- CaFe2O4-type SrIn₂O₄, -1.2% uniaxial strain along [001]: PBEsol (remark: without LO-TO splitting) highest optical phonon frequency at Γ 600 cm⁻¹
- orthorhombic Rb₂InGaH₄ (Amm2): r2SCAN (remark: without LO-TO splitting) highest optical phonon frequency at Γ 1604 cm⁻¹
- Heusler FeCo₂Ge, +1.6% uniaxial strain along [111], other dimensions held: MACE-MPA-0 (machine-learned potential) (remark: without LO-TO splitting) highest optical phonon frequency at Γ 216 cm⁻¹
- rhombohedral ZnSiN₂ (R3̄m): PBEsol (remark: without LO-TO splitting) highest optical phonon frequency at Γ 723 cm⁻¹
- cubic Be₄IrTl (F4̄3m): PET-OMAD-S (machine-learned potential) (remark: without LO-TO splitting) highest optical phonon frequency at Γ 628 cm⁻¹
- AuCu (P-6m2): PBEsol (remark: without LO-TO splitting) highest optical phonon frequency at Γ 220 cm⁻¹
- orthorhombic MgZn₃Se₃Te (Pmm2): r2SCAN (remark: without LO-TO splitting) highest optical phonon frequency at Γ 318 cm⁻¹
- tetragonal CoRu₃Ni₄ (P4/mmm), on the lattice of CoPt3Ni4: MACE-MPA-0 (machine-learned potential) (remark: without LO-TO splitting) highest optical phonon frequency at Γ 192 cm⁻¹
- monoclinic Ta₃NbAs₄S₄ (Pm): PBEsol (remark: without LO-TO splitting) highest optical phonon frequency at Γ 366 cm⁻¹
- MgCd3S2Se2 (R3m), +2% biaxial strain in the (0001) plane, other dimensions held: r2SCAN (remark: without LO-TO splitting) highest optical phonon frequency at Γ 289 cm⁻¹
- rhombohedral WS₂, +3% shear strain between [1-100] and [11-20]: r2SCAN+D3(BJ) (remark: without LO-TO splitting) highest optical phonon frequency at Γ 438 cm⁻¹ [measured: WS2 (P63/mmc): highest zone-centre phonon = 438 cm⁻¹ (at 300 K, by infrared reflectance, on a pressed pellet)]
- tetragonal Ba₃PtO₄ (I4/mmm), -1% biaxial strain in the (001) plane: r2SCAN (remark: without LO-TO splitting) highest optical phonon frequency at Γ 651 cm⁻¹